First-principles data

DFT-r2SCAN run on Ba15Ti24SnO64 in Cm finished: volume = 14.5 A^3/atom
DFT-r2SCAN run on gallium tantalate in Pnc2 finished: volume = 10.7 A^3/atom
DFT-r2SCAN run on Eu3Ti2O7 in I4/mmm finished: volume = 12.7 A^3/atom
DFT-r2SCAN run on Nb2Cu in I4/mmm finished: volume = 16.1 A^3/atom
DFT-r2SCAN run on H10B2N2 in Pc finished: volume = 7.5 A^3/atom
r2SCAN+rVV10 run on InSbSe in C2/m finished: volume = 31.1 A^3/atom
DFT-r2SCAN run on NbCd8Zn7Si16P32 in I-4 finished: volume = 20.2 A^3/atom
r2SCANh run on Ba2Cu2O3 in C2/m finished: volume = 21.1 A^3/atom
HSEsol run on MgZn2O3 in Cmc2_1 finished: volume = 11.6 A^3/atom
r2SCANh run on Mg18Hg17GeS36 in C2 finished: volume = 24.2 A^3/atom
DFT-PBEsol run on HfMnSb2 in P-3m1 finished: volume = 21.4 A^3/atom
r2SCANh run on OsPdSb6 in C2/m finished: volume = 25.5 A^3/atom
DFT-r2SCAN run on Ba2Ca2Al15 in R-3m finished: volume = 21.0 A^3/atom
r2SCAN+rVV10 run on SrCaGe in Pnma finished: volume = 30.1 A^3/atom [lab value: volume 30.77 Å³/atom (diffraction)]
vdW-DF3-opt2 run on InGaSeS in P-3m1 finished: volume = 25.7 A^3/atom
r2SCAN+rVV10 run on HgZn2Se3 in Cc finished: volume = 24.4 A^3/atom
r2SCAN+rVV10 run on CaBi2Se4 in R-3m finished: volume = 28.3 A^3/atom
r2SCAN+rVV10 run on Co(C5H3ON4)(N3)·H2O in P2_1/c finished: volume = 10.1 A^3/atom [lab value: volume 10.47 Å³/atom (293 K, diffraction)]
DFT-r2SCAN run on MnFeP2 in Pmc2_1 finished: volume = 11.8 A^3/atom
DFT-r2SCAN run on CaIn2 in P63/mmc finished: volume = 27.0 A^3/atom
DFT-r2SCAN run on V40C16Cl in P1, no spin finished: volume = 10.6 A^3/atom
DFT-r2SCAN run on La8MnIr24Ga15 in Cmm2, no spin finished: volume = 17.6 A^3/atom
DFT-r2SCAN run on Pm2Eu in I4/mmm finished: volume = 36.6 A^3/atom
DFT-r2SCAN run on CeCr2Al20 in Fd-3m finished: volume = 16.1 A^3/atom [lab value: volume 16.54 Å³/atom (298 K, diffraction)]